DFT results

- tetragonal BaSrTiO₄ (space group I4mm): DFT-PBEsol average volume per atom 14 Å3/atom
- monoclinic VGaO₂F₂ (space group C2/c): PBE+U average volume per atom 13 Å3/atom
- hexagonal ordered W₀.₅Mo₀.₅Se₂ (space group P6̄m2), -2.25% strain applied along the [0001] axis: DFT (LDA) average volume per atom 19 Å3/atom
- Cs2CdS2O6 (space group R-3m), at 3 GPa: DFT-PBE average volume per atom 17 Å3/atom
- trigonal InGaAlAs₃ (space group P3m1): GFN1-xTB (tight binding) average volume per atom 24 Å3/atom
- alpha-magnesium sulfate: DFT (r2SCAN) average volume per atom 11 Å3/atom; vs measured: volume = 10.96 Å³/atom (4 K, diffraction)
- Pb2SeTe (space group P3m1): MACE-MPA-0 (machine-learned potential) average volume per atom 41 Å3/atom
- NaPb (space group P4/mmm): PET-MAD-S 1.6 (machine-learned potential) average volume per atom 28 Å3/atom; vs measured: NaPb (I41/acd): volume = 31.04 Å³/atom (diffraction)
- TiGe2TaO6 (space group Fm-3m): DFT-PBEsol average volume per atom 12 Å3/atom
- NiZnAl2 (space group P21/m), -2% biaxial strain in the (010) plane: PET-OMat-S (machine-learned potential) average volume per atom 14 Å3/atom
- Nb2O5 (space group I4/mmm): PET-OMAD-S (machine-learned potential) average volume per atom 19 Å3/atom; vs measured: Nb2O5 (C2/c): volume = 11.91 Å³/atom (diffraction)
- GeSiO4 (space group C2): PET-MAD-S 1.6 (machine-learned potential) average volume per atom 15 Å3/atom
- Ag3Cu3Sn2 (space group Amm2): PET-OMat-S (machine-learned potential) average volume per atom 17 Å3/atom
- trigonal ordered WS₀.₇₅Se₁.₂₅ (space group P3m1), biaxially strained by -1% in the (0001) plane: PET-MAD-S 1.6+D3(BJ) (machine-learned potential) average volume per atom 19 Å3/atom
- antifluorite Mg2Sn (space group Fm-3m): DFT-PBE average volume per atom 26 Å3/atom; vs measured: volume = 25.73 Å³/atom (diffraction)
- orthorhombic YSc₄GaN₆ (space group Cmmm): DFT (r2SCAN) average volume per atom 12 Å3/atom
- rhombohedral lithium scandate (space group R3̄m): DFT-PBEsol average volume per atom 10 Å3/atom
- MgCd2Zn2O5 (space group C2/m), -2.25% uniaxial strain along [100]: DFT-PBE average volume per atom 11 Å3/atom
- double perovskite cesium silver indium bromide (space group Fm3̄m): MACE-MPA-0 (machine-learned potential) average volume per atom 36 Å3/atom
- TaNbRu5Pt (space group Pmm2): DFT-PBE average volume per atom 15 Å3/atom
- orthorhombic ordered TiSi₀.₅Ge₀.₅ (space group Pmmm), biaxially strained by +3% in the (001) plane: DFT (LDA) average volume per atom 15 Å3/atom
- monoclinic CoCu (space group C2/m), +0.8% strain applied along the [100] axis: DFT-PBE average volume per atom 11 Å3/atom
- bulk Janus 2H-MoSSe, at p = 1 GPa: vdW-DF-C09 average volume per atom 18 Å3/atom
- cubic iridium monosilicide (space group Pm3̄m), at p = 1.5 GPa: MACE-MPA-0 (machine-learned potential) average volume per atom 13 Å3/atom; vs measured: IrSi (Pnma) at ambient pressure: volume = 13.99 Å³/atom (diffraction)